DFT results

With r2SCAN, we obtain for the monoclinic Rh₂Pt₅ (311̄) surface in C2/m a surface energy σ of 1.8 J/m2.
Calculations on trigonal ZnHfN₂ in P3m1 with HSE06 yield a mean atomic volume of 12 Å^3/atom.
Calculations on monoclinic BaSrSiS₄ in P2₁/c with r2SCAN yield an elastic shear modulus of 19 GPa and a Young's modulus of elasticity of 48 GPa.
With r2SCAN, we obtain for tetragonal NdFe₂Ge₂ in I4/mmm a heat of formation of -0.5 eV per atom.
Calculations on the hexagonal CsTlO₂ (112̄1) surface in P6₃/mmc with r2SCAN yield a surface energy σ of 0.3 J/m2.
With HSE06, we obtain for orthorhombic BaTm₂O₄ in Pnma (remark: 4f levels left out) a calculated smallest valence-to-conduction band separation at the same k-point of 4.81 eV.
Calculations on NaAlTe3 in P21/c with r²SCAN+rVV10 yield a total magnetic moment per atom of 0.0 μB/atom.
Calculations on PtZn15Sn16Sb32 in P-4 with HSEsol yield a heat of formation of -0.1 eV per atom.
Calculations on hexagonal Nb₂SnB in P6₃/mmc with r2SCAN yield a mean atomic volume of 16 Å^3/atom.
Calculations on the tetragonal SrCaF₄ (101) surface in P4/mmm with r²SCAN+rVV10 yield a depth of the valence band maximum below the vacuum level in semilocal DFT of 8.38 eV and an E_vac − E_CBM (semilocal DFT) of 0.86 eV.
With r²SCAN+U, we obtain for monoclinic Fe₃CrV₄O₁₆ in C2 a compression modulus of 151 GPa.
Experimentally, ZrGeO4 (I41/a) has a volume of 10.41 Å³/atom (diffraction). Calculations on scheelite-type ZrGeO₄ with PBE0 yield a mean atomic volume of 10 Å^3/atom.
Calculations on monoclinic CaV₃O₈ in C2/m with HSE06 yield a heat of formation of -2.6 eV per atom.
Calculations on cubic Gd₃InO in Pm3̄m with r²SCAN+rVV10 yield a mass per unit volume of 8.98 g/cm3, a ΔE vs. competing phases of -18 meV atom⁻¹, a cohesive energy (E_coh) of 5.25 eV per atom and a density of states at the Fermi level of 0.39 per eV per atom.
Calculations on Mg in an interstitial position (Mgᵢ) in orthorhombic ZnTa₂O₆ with the study of a defect (r²SCAN, against HSE06's band edges, with one trapped carrier's self-interaction removed) yield an E_form (mid-gap Fermi level, growth conditions favoring the defect) of -0.87 eV and an interstitial formation energy at mid-gap (elemental reference) of -3.94 eV.
With r2SCAN, we obtain for the neutral Sc vacancy (V_Sc) in tetragonal ScPt₂Cu in P4/mmm a net moment change per monovacancy (ΔM_vac) of 0.00 μB.